Compound & Symmetry & System & Method & Remark & Result & experiment \\
\hline
orthorhombic Sn3SSe2 & Immm, no. 71 & - & DFT (PBEsol) & - & E_f -0.45 eV/atom & - \\
NbPt2Se4Te2 & C2/m & - & rSCAN & doubtful: it includes the strain energy of another functional's geometry & E_f -0.37 eV/atom & - \\
orthorhombic CoPdNi2 & Pmm2, no. 25 & - & DFT (PBEsol) & - & electronic DOS in a window of about ±0.2 eV centered on the Fermi energy 1.424 states/eV per atom; average Fermi velocity 2.135 10⁵ m/s; spin polarisation in the vicinity of the Fermi level -78.38 %; largest single-site spin moment (m_max) 1.801 μ_B & - \\
Ce2TeI2 & - & sheet, on the lattice of La2TeI2 & DFT-LDA & - & electronic DOS in a window of about ±0.2 eV centered on the Fermi energy 3.233 states/eV per atom; spin polarisation in the vicinity of the Fermi level 82.05 %; largest single-site spin moment (m_max) 0.936 μ_B & - \\
rhombohedral Tl3SbTe3 & R3m, no. 160 & +1.5% shear strain between [1-100] and [0001] & DFT (PBE) & - & average nearest-neighbor distance 3.066 Å; shortest Sb–X distance (X in the first shell) 2.831 Å; maximum first-shell bond length around antimony 2.832 Å & - \\
cubic KNbO3 & Pm-3m, no. 221 & - & DFT (PBE) & - & Hill shear modulus 114.2 GPa; Young's modulus (Voigt–Reuss–Hill average) 281.3 GPa; c11 381.3 GPa; c12 72.12 GPa; c44 93.03 GPa & C11 = 255 GPa (cubic perovskite), C12 = 80 GPa (cubic, high-temperature cubic phase), C44 = 90 GPa (cubic, high-temperature cubic phase) \\
monoclinic Mg3CdZn2O6 & Cm, no. 8 & -2% biaxial strain in the (001) plane & DFT (PBEsol) & - & theoretical electronic band gap 1.38 eV & - \\
monoclinic ordered MoSe1.75Te0.25 & Pm, no. 6 & +4.5% biaxial strain in the (001) plane, other dimensions held & DFT-LDA & - & electron effective mass m* 0.66 m_e & - \\
trigonal BaNa2S2 & P-3m1, no. 164 & - & DFT (PBE) & - & directionally averaged hole effective mass (harmonic mean) 0.959 m_e & - \\
trigonal Ge2SbAlTe5 & P3m1, no. 156 & P3m1 order with 20% unlike pairs & DFT-LDA & - & theoretical electronic band gap 0.00 eV & - \\
BaC2 & I4/mmm & on the lattice of SrC2 & rSCAN & - & theoretical smallest direct gap 1.928 eV & - \\
rhombohedral GaAlO3 & R-3, no. 148 & R-3 order with 25% unlike pairs & DFT (PBE) & - & theoretical electronic band gap 3.74 eV & GaAlO3 (alloy, R-3c): band gap = 6.45 eV (film, XPS energy-loss onset) \\
trigonal Nb2WCN2 & P3m1, no. 156 & +0.8% uniaxial strain along [0001] & DFT (PBE) & - & mean transverse normal strain -0.142 % & - \\
Na3As-type Na3Sb & - & at 1 GPa & CHGNet 0.3.0 (machine-learned potential) & - & volume per atom 28.5 Å³ per atom & Na3Sb (P63/mmc) at ambient pressure: volume = 29.48 Å³/atom (diffraction) \\
orthorhombic CrSBr & Pmmn, no. 59 & spins alternating (010) planes & DFT-LDA & - & largest single-site spin moment (m_max) 2.584 μ_B & CrSBr (orthorhombic FeOCl-type, Pmmn): ordered moment = 3.09 μB (for Cr, 1.8 K, neutron powder diffraction) \\
rhombohedral ordered In0.75Al0.25As & R3m, no. 160 & - & CHGNet 0.3.0+D3(BJ) (machine-learned potential) & - & volume per atom 26.7 Å³ per atom & - \\
HfZrO3Te & - & free-standing 2D crystal & HSE06@PBE & doubtful & IP 5.14 eV & - \\
monoclinic Sr2SnRuO6 & C2/m, no. 12 & - & MACE-MPA-0 (machine-learned potential) & - & incompressibility 141 GPa & - \\
orthorhombic TiGeO4 & Pmn2_1, no. 31 & - & MACE-MPA-0 (machine-learned potential) & - & volume per atom 10.2 Å³ per atom & - \\
Pb3HfZr2O9 & Cmmm & - & SevenNet-0 (machine-learned potential) & without LO-TO splitting & top zone-centre optical mode 785 cm-1 & - \\
hexagonal W3ZrS4Se4 & P-6m2, no. 187 & - & PBE+D3(BJ) & - & calculated density 7.745 g/cm^3; average nearest-neighbor distance 2.512 Å; lattice constant a 3.278 Å; unit cell dimension c 25.04 Å; mean distance between the zirconium site and the 6 closest atoms 2.641 Å & - \\
BiSbS3 & C2/m & - & PBE+D3(BJ) & - & volume per atom 24.6 Å³ per atom & - \\
VO2(B) & C2/m, no. 12 & -1% uniaxial strain along [100] & MACE-MPA-0 (machine-learned potential) & - & total energy per atom referenced to zero strain 0.566 meV atom⁻¹; uniaxial normal stress (compression negative) -1.522 GPa & - \\
tetragonal Ta5Si3 & - & +1.6% biaxial strain in the (001) plane & r2SCAN meta-GGA & - & (001) out-of-plane strain -1.118 % & - \\